| Formula | Space group | experiment | Method | Average volume per atom [Å³/atom] |
|---|---|---|---|---|
| tetragonal VNa₃O₄ | I4̄2m, No. 121 | - | PET-OMAD-S+D3(BJ) (machine-learned potential) | 14 |
| rhombohedral NiCoGe₂Si₂ | R3̄m, No. 166 | - | PET-OMat-S (machine-learned potential) | 14 |
| cubic Au | Fm3̄m, No. 225 | volume = 16.88 Å³/atom (293 K, diffraction) | EAM (force field) | 17 |
| tetragonal ordered Al₀.₅In₀.₅Sb | P4̄m2, No. 115 | - | PET-OMAD-S (machine-learned potential) | 32 |
| orthorhombic ordered AlP₀.₆As₀.₄ | Imm2, No. 44 | - | PBEsol | 21 |
| RuCuAl4 | R-3m | - | PET-OMat-S (machine-learned potential) | 17 |
| triclinic SnGeSi₂O₈ | P1, No. 1 | - | PBE | 17 |
| chalcopyrite CdGeAs₂ | I4̄2d, No. 122 | - | SCAN | 25 |
| c-Si | - | volume = 20.02 Å³/atom (300 K, diffraction) | optB88-vdW | 21 |
| tetragonal AlKTe₂ | I4/mcm, No. 140 | - | PBEsol | 31 |
| cubic KBr | Pm3̄m, No. 221 | KBr (Fm-3m): volume = 35.69 Å³/atom (diffraction) | SevenNet-l3i5 (machine-learned potential) | 33 |
| cubic PbSn₃S₄ | Pm3̄m, No. 221 | - | SevenNet-0 (machine-learned potential) | 25 |